DFT results

crystal	symmetry	measured	functional	result
IrCo3Sc2	R-3m, no. 166	-	r²SCAN	real part of the dielectric function at 633 nm -2.2; imaginary permittivity ε″ at 633 nm 25
Y2Au5Al3	Cmc21	-	r²SCAN	g(EF) 0.41 per eV per atom
stannic iodide	P-43m, no. 215	SnI4 (Pa-3): optical gap 2.6 eV (film, UV-vis absorption)	HSE	computed Eg 1.7 eV
K3Fe5(PO4)6	C2/c	-	r2SCAN+U	closest P–O contact distance 1.51 Å; closest Fe–O contact distance 1.89 Å; closest K–O contact distance 2.59 Å